Computed values

r²SCAN, for the best-conducting or the mean polarisation run on LaNbSi in P4/nmm (remark: above a zero of ε1 at 1.06 eV that is too damped to count) finished: energy of the lowest plasmon for the best-conducting or the mean polarisation = 14.88 eV
DFT-HSE06 run on K4BeAs2 in R-3m finished: calculated least direct gap = 1.54 eV, density = 2.16 g/cm³, energy above competing phases = -54 meV/atom
r²SCAN+rVV10 run on KIn4 in I4/mmm finished: formation energy = -0.24 eV/atom
DFT-r2SCAN run on BaTi2O5 (BT2) in C2 finished: volume = 12.8 Å³/atom; vs observed: volume 12.70 Å³/atom (293 K, diffraction)
DFT-r2SCAN run on BiGaO3 in Pcca finished: formation energy = -1.69 eV/atom
DFT-r2SCAN run on Mn2Ge in Fmmm finished: volume = 14.4 Å³/atom
DFT-r2SCAN run on HfAl in P4/mmm finished: width of the hyperbolic range of photon energy = 0.00 eV, chroma C* = 2, lightness L* = 75, redness a* = 1, yellowness b* = 1, least plasma energy over polarisations = 5.31 eV
r²SCAN+rVV10 run on (100)-oriented TiGeO4 surface in Cmmm finished: ionization energy = 7.84 eV
DFT-r2SCAN run on Hf6Fe16Si7 in Fm-3m, (100) surface finished: surface energy = 2.18 J/m2
Boltzmann equation in r²SCAN+U run on ZrVO4 in P2/c finished: share of the lattice thermal conductivity that is tunnelling between modes at 300 K by the Boltzmann equation in r2SCAN+U = 6.00 %, mean width of the phonons, as a share of their frequency, in r2SCAN+U at 300 K = 1.8 %
DFT-r2SCAN run on Ba6Cd2Zn in Fmmm, (010) surface finished: work function = 2.55 eV
r²SCAN+rVV10 run on CaB2C6 in Fmm2 finished: shear modulus = 89 GPa, Young's modulus = 221 GPa